According to PBE, AlOs2V in Fm-3m, No. 225 has a volume per atom of 13.6 Å3/atom.
According to AM05, antifluorite lithium sulfide (+1% equibiaxial strain in (001)) has a volume per atom of 15.7 Å3/atom. As measured, unstrained Li2S (Fm-3m) has a volume of 15.62 Å³/atom (diffraction).
At the MACE-MPA-0 (machine-learned potential) level, ordered AgTa0.5Nb0.5O3 in R3, No. 146 shows a volume per atom of 14.3 Å3/atom.
At the LDA level, Al3C4Zr2 in P63/mmc, No. 194 shows a volume per atom of 11.5 Å3/atom.
According to PET-MAD-S 1.6 (machine-learned potential), Be2CuH6 in C222, No. 21 has a volume per atom of 8.1 Å3/atom.
According to SevenNet-0 (machine-learned potential), Al4CoNiRu2 in R-3m, No. 166 has a volume per atom of 12.7 Å3/atom.
According to SevenNet-0 (machine-learned potential), SrSc2HfO6 in P4/mmm has a volume per atom of 12.8 Å3/atom.
According to PBEsol, Co6Ge6Hf in P6/mmm, No. 191 has a volume per atom of 12.7 Å3/atom.
At the PBEsol level, ZrNi4As2 in P42/mnm (-2% biaxial strain in the (001) plane) shows a volume per atom of 12.7 Å3/atom.
At the PBEsol level, C5Mo2Ta2W in P3m1, No. 156 (+3% equibiaxial strain in (0001)) shows a volume per atom of 11.2 Å3/atom.
At the PET-OMat-S (machine-learned potential) level, titanium carbide (TiC) in P63/mmc, No. 194 (-2% equibiaxial strain in (10-10)) shows a volume per atom of 11.9 Å3/atom. In the lab, unstrained TiC (Fm-3m) shows a volume of 10.13 Å³/atom (diffraction).
According to MACE-MPA-0 (machine-learned potential), spinel cadmium gallate in Fd-3m, No. 227 has a volume per atom of 11.9 Å3/atom.